Simulation summary

With DFT (PBEsol), we obtain for hexagonal ScGaO₃ (#194) (+1% (0001) biaxial strain) a lattice constant a of 3.322 Å, a lattice constant c of 11.61 Å, a density of 4.868 g/cm³, a mean distance to the nearest neighbour of 1.973 Å, a shortest distance from Ga to its first shell of neighbours of 1.918 Å and a longest distance from Ga to its first shell of neighbours of 1.941 Å.

Calculations on orthorhombic Sn₂PbSi (#25) (+0.75% (001) biaxial strain) with DFT (PBE) yield a lattice constant a of 4.554 Å, a lattice constant b of 4.622 Å, a lattice constant c of 6.486 Å, a density of 5.749 g/cm³, a mean distance to the nearest neighbour of 2.756 Å and a shortest distance from Si to its first shell of neighbours of 2.699 Å.

Calculations on orthorhombic LiMo₃O₄ (#65) (at 20 GPa) with DFT (PBE) yield a lattice constant a of 6.101 Å, a lattice constant b of 8.903 Å, a lattice constant c of 2.665 Å, a density of 8.232 g/cm³ and a mean distance to the nearest neighbour of 1.909 Å.

Calculations on triclinic In₂Ga₄ScAlSe₁₂ (#1) (-1.5% (010) biaxial strain) with DFT (PBEsol) yield a lattice constant a of 7.670 Å, a lattice constant b of 8.635 Å, a lattice constant c of 8.364 Å, a density of 5.431 g/cm³, a mean distance to the nearest neighbour of 2.492 Å and a shortest distance from Ga to its first shell of neighbours of 2.412 Å.

In experiments on Ga2S3 (Cc) at ambient pressure, the density is 3.65 g/cm³ (298 K). In experiments on Ga2S3 (P61) at ambient pressure, a = 6.385, c = 18.04 Å (diffraction structure determination). Calculations on Ga2S3 (P61) (at 2 GPa) with DFT-LDA yield a lattice constant a of 6.269 Å, a lattice constant c of 17.16 Å, a density of 4.020 g/cm³, a mean distance to the nearest neighbour of 2.240 Å and a mean distance from the Ga site to its first shell of neighbours of 2.328 Å.

Calculations on hexagonal ordered W₀.₂₅Mo₀.₇₅S₂ (#187) with PBE+D3(BJ) yield a lattice constant a of 3.149 Å, a lattice constant c of 24.16 Å, a density of 5.827 g/cm³, a mean distance to the nearest neighbour of 2.401 Å, a shortest distance from Mo to its first shell of neighbours of 2.399 Å and a longest distance from Mo to its first shell of neighbours of 2.400 Å.

Calculations on orthorhombic Li₈Eu₂Nd₅Si₁₀ (#65) with PBE+U yield a lattice constant a of 6.854 Å, a lattice constant b of 33.41 Å and a lattice constant c of 4.423 Å.

In experiments on YNbO4 (β-fergusonite, C2/c), the density is 5.57 g/cm³ (calculated from cell). With DFT (PBEsol), we obtain for YNbO4 (P-4m2) a lattice constant a of 3.556 Å, a lattice constant c of 5.348 Å, a density of 6.037 g/cm³, a mean distance to the nearest neighbour of 2.088 Å, a shortest distance from Y to its first shell of neighbours of 2.164 Å and a longest distance from Y to its first shell of neighbours of 2.164 Å.

Calculations on monoclinic BaSb₂ (#11) (-2.4% [001] uniaxial strain) with DFT (PBEsol) yield a lattice constant a of 5.244 Å, a lattice constant b of 4.408 Å, a lattice constant c of 8.931 Å, a density of 6.256 g/cm³, a mean distance to the nearest neighbour of 3.109 Å and a shortest distance from Sb to its first shell of neighbours of 2.897 Å.

Calculations on trigonal Hf₂ZrSSe₅ (#156) (-1.6% (0001) biaxial strain) with PBE+D3(BJ) yield a lattice constant a of 3.650 Å, a lattice constant c of 18.15 Å, a density of 6.938 g/cm³, a mean distance to the nearest neighbour of 2.634 Å, a shortest distance from S to its first shell of neighbours of 2.545 Å and a longest distance from S to its first shell of neighbours of 2.545 Å.

Calculations on orthorhombic Ba₂MnVO₆ (#25) (-3% (001) biaxial strain) with DFT (PBEsol) yield a lattice constant a of 3.797 Å, a lattice constant b of 7.488 Å, a lattice constant c of 4.103 Å, a density of 6.783 g/cm³, a mean distance to the nearest neighbour of 2.023 Å and a shortest distance from Mn to its first shell of neighbours of 1.899 Å.

Calculations on BaY2MnO5 (Immm) (+0.8% uniaxial strain along [100]) with DFT (PBEsol) yield a lattice constant a of 3.787 Å, a lattice constant b of 5.736 Å, a lattice constant c of 11.39 Å, a density of 6.043 g/cm³, a mean distance to the nearest neighbour of 2.206 Å and a shortest distance from Y to its first shell of neighbours of 2.215 Å.

Calculations on trigonal ordered Mg₀.₅Zn₀.₅O (#156) (+2% (0001) biaxial strain) with DFT (PBEsol) yield a lattice constant a of 3.333 Å, a lattice constant c of 4.994 Å, a density of 4.207 g/cm³, a mean distance to the nearest neighbour of 1.987 Å, a shortest distance from Mg to its first shell of neighbours of 1.981 Å and a longest distance from Mg to its first shell of neighbours of 2.002 Å.

Calculations on trigonal CdZn₂S₃ (#156) (-3% [112̄0] uniaxial strain) with DFT (PBE) yield a lattice constant a of 3.955 Å, a lattice constant c of 19.68 Å, a density of 4.320 g/cm³, a mean distance to the nearest neighbour of 2.377 Å, a shortest distance from Cd to its first shell of neighbours of 2.501 Å and a longest distance from Cd to its first shell of neighbours of 2.548 Å.

With rVV10, we obtain for trigonal Sc₂Ge₂Se₂S₃ (#156) a lattice constant a of 3.875 Å, a lattice constant c of 15.62 Å, a density of 4.001 g/cm³, a mean distance to the nearest neighbour of 2.678 Å, a shortest distance from Ge to its first shell of neighbours of 2.740 Å and a longest distance from Ge to its first shell of neighbours of 2.835 Å.

Calculations on monoclinic CoIrNi₂CuAl₅ (#6) with DFT (PBEsol) yield a lattice constant a of 6.481 Å, a lattice constant b of 2.896 Å, a lattice constant c of 6.517 Å, a density of 7.698 g/cm³, a mean distance to the nearest neighbour of 2.485 Å and a β of the conventional cell of 90.68 °.